AuTa₂ [Fmmm]; BLYP; density of electronic states g(E) within roughly 0.4 eV on either side of the Fermi level: 0.654 states/eV per atom
GeGa₄Se₇ [Pc], neutral Ge vacancy, periodic cell with 48 atoms; DFT-PBEsol (remark: doubtful); net spin magnetisation per cell: 0.206 Bohr magnetons; highest spin moment of any atom: 0.055 Bohr magnetons
dilead trioxide [Pnma]; SevenNet-l3i5 (machine-learned potential); volume: 16 Å^3/atom [lab value: Pb2O3 (P21/c): volume 15.28 Å³/atom (diffraction)]
Cu₄KS₃ [P4/mmm]; GAM; density of electronic states g(E) within roughly 0.4 eV on either side of the Fermi level: 0.534 states/eV per atom
SnSi2N4 [P21/m]; GFN1-xTB (tight binding) (remark: doubtful: it relaxed to a cell whose proportions differ from the given one's by over 8%); bulk modulus B: 110 GPa
ZnTa₈, (110)-oriented film, ca. 14 Å thick, outermost tantalum exchanged for zirconium; DFT-PBEsol; average nearest-neighbor distance ⟨d_NN⟩: 2.796 Å; out-of-plane distance between the outermost atoms: 11.57 Å; first-neighbor distance from a substitutional site to the film's host atoms: 2.822 Å
Al₂InScN₄ [R3̄m]; GAM; formation enthalpy: -0.2 eV/atom
Cr₂₃C₆ [Fm3̄m], Mg substituting for Cr (4-fold site), sublattice concentration 1/23; DFT (r2SCAN); ΔE_sub: 1.4 eV
Sn₈CuY₄ [Pmm2]; DFT (r2SCAN); lattice constant a: 4.327 Å; unit cell dimension b: 4.398 Å; unit-cell parameter c: 17.29 Å
Ca2MnBr6 [P-31m]; hybrid DFT (HSE06); calculated largest spacing between adjacent energy levels near the Fermi level: 4.893 eV; calculated energy separation between the highest filled and lowest empty states: 4.893 eV; highest spin moment of any atom: 4.576 Bohr magnetons
CeRbS₂ [R3̄m]; hybrid DFT (HSE06); magnetic moment per atom: 0.2 μ_B/atom
Sn₆AuPt₂ (101̄0) [P3̄1m], thickness t = 17.3 Å; DFT (r2SCAN); average nearest-neighbor distance ⟨d_NN⟩: 2.647 Å; film thickness measured between the outermost atomic centers: 15.35 Å; shortest interatomic distance: 2.586 Å
In₃Au₄Sb₃ [P3m1], neutral Au vacancy (site 4 of 4), vs. pure elements, 30 atoms/cell; PET-MAD-S 1.6 (machine-learned potential); defect formation energy: 0.3 eV
Ca₂AsI (112̄0) [R3̄m], thickness t = 8.7 Å; hybrid DFT (HSE06); calculated E_g (direct): 1.925 eV
Cu₂BeBr₄ (100) [I4̄2m], thickness t = 8.4 Å; DFT (LDA); calculated E_g (direct): 2.225 eV
Al₂Sr₄Ge₂AsP [Pm]; DFT (r2SCAN); formation enthalpy: -0.9 eV/atom